DFT results

cinnabar (HgS) in P3221, -0.75% uniaxial strain along [0001] by HSE06+D3(BJ) -> computed minimum vertical band gap 2.322 eV; vs experimental value: unstrained HgS (cinnabar (alpha), P3121): band gap 2.1 eV (direct)
6H-ZnS, at 1.5 GPa by HSE06 hybrid DFT -> computed minimum vertical band gap 3.407 eV; vs experimental value: ZnS (6H, P63mc) at ambient pressure: band gap 3.84 eV
InGaSTe₂ in Cc, -0.5% biaxial strain in the (001) plane by TPSSh -> computed minimum vertical band gap 2.003 eV
HfZrNiS₄ in Cm by HISS -> computed minimum vertical band gap 1.184 eV
orthorhombic AgCNS, -2% biaxial strain in the (001) plane by r2SCAN meta-GGA -> computed minimum vertical band gap 2.672 eV
TlInTe₂ in I4̄m2 by TPSSh -> computed minimum vertical band gap 1.329 eV
K₃P in P6₃/mmc, +1.2% biaxial strain in the (0001) plane by DFT-LDA (remark: doubtful: the gap is so narrow that the bands may be crossed or inverted) -> computed minimum vertical band gap 0.191 eV
Cs₃KAu₂AsP in Pm, +2% biaxial strain in the (001) plane, other dimensions held by r2SCAN+SOC -> computed minimum vertical band gap 1.098 eV
rutile (TiO₂), at 2.5 GPa by HSE06 hybrid DFT -> computed minimum vertical band gap 3.453 eV; vs experimental value: TiO2 (rutile, P42/mnm) at ambient pressure: smallest direct gap 3.2 eV
GeCd₂Zn₃O₆ in R3 by HSE06 hybrid DFT -> computed minimum vertical band gap 2.780 eV, reciprocal of the direction-averaged inverse hole effective mass 0.839 m0
B8 MgTe by mTASK -> computed minimum vertical band gap 4.451 eV; vs experimental value: MgTe (F-43m): band gap 3.5 eV (quoted in the Experimental column of Table 1)
ScSbO₄ in Cmmm, -3% biaxial strain in the (010) plane, other dimensions held by r2SCAN meta-GGA -> computed minimum vertical band gap 2.921 eV
InGa₃P₃As in Amm2, -0.5% uniaxial strain along [001] by DFT (PBEsol) -> computed minimum vertical band gap 0.869 eV
cubic Hf₃N₄, +3% uniaxial strain along [110] by HISS -> computed minimum vertical band gap 2.428 eV, energy difference ΔE with respect to the unstrained lattice 7.436 meV/atom, uniaxial stress σ (positive in tension) 6.303 GPa; vs experimental value: unstrained Hf3N4 (I-43d): band gap 2.05 eV (soft X-ray absorption and emission spectroscopy)
ThOHCl in R-3m by RS-DDH -> computed minimum vertical band gap 6.146 eV
Ga₄SiO₄ in I4̄ by DD-PBE0+SOC -> computed minimum vertical band gap 2.757 eV